DFT results

[r2SCAN+U+rVV10] Rb₂InTiBr₆ in P2₁/c: calculated Eg (direct) = 1.60 eV
[HSE06] Co₂Te₃O₈ in C2/c: calculated Eg (direct) = 4.04 eV, calculated band gap with SOC = 4.03 eV
[HSE06] K₆HF₅ in C2/m: calculated Eg (direct) = 5.99 eV, calculated band gap with SOC = 5.81 eV
[r2SCAN+U] Fe₃O₂F₄ in P1: calculated Eg (direct) = 1.24 eV
[HSE06] Ba₂MgO₂Cl₂ in I4/mmm: calculated Eg (direct) = 4.97 eV, calculated band gap with SOC = 4.78 eV
[r2SCAN] Pb₂CdUO₈ in Cmmm: calculated Eg (direct) = 1.73 eV, calculated band gap with SOC = 1.35 eV
[HSE06] C₃H₈N₂O₆Zn in P2₁2₁2₁: calculated Eg (direct) = 6.36 eV, calculated band gap with SOC = 6.31 eV
[HSE06] Cu₃Ti₃NbO₁₂ in R3̄: calculated Eg (direct) = 1.23 eV
[HSE06] Mn(SO₄)₂·2H₂O in P1̄: calculated Eg (direct) = 3.06 eV
[r2SCAN] NaBa₃NpO₆ in R3̄c: calculated Eg (direct) = 1.10 eV, calculated band gap with SOC = 0.95 eV
[HSE06] ZrSnS3 in P21/m: calculated Eg (direct) = 0.81 eV, calculated band gap with SOC = 0.59 eV, calculated minimum direct band gap with spin-orbit coupling = 0.81 eV [experiment: ZrSnS3 (Pnma): band gap 1.16 eV (powder, optical measurement)]
[HSE06] FrYSe4 in P4/nbm: calculated Eg (direct) = 1.73 eV, calculated band gap with SOC = 1.25 eV, calculated minimum direct band gap with spin-orbit coupling = 1.72 eV
[HSE06] Cs₂LiTmBr₆ in Fm3̄m (remark: 4f levels left out): calculated Eg (direct) = 5.51 eV
[GW (G₀W₀@r2SCAN)] Ba₂PtZrO₆ in Fm3̄m: calculated Eg (direct) = 3.57 eV, quasiparticle residue at the top of the valence band = 0.76, quasi-particle pole strength at the conduction band bottom = 0.79, calculated band gap with SOC = 3.45 eV, calculated minimum direct band gap with spin-orbit coupling = 3.47 eV
[HSE06] Mn₂SnCl₆ in P3̄1m: calculated Eg (direct) = 4.07 eV, calculated band gap with SOC = 3.89 eV
[HSE06] Mg₂FeI₆ in C2/m: calculated Eg (direct) = 3.34 eV, calculated band gap with SOC = 3.05 eV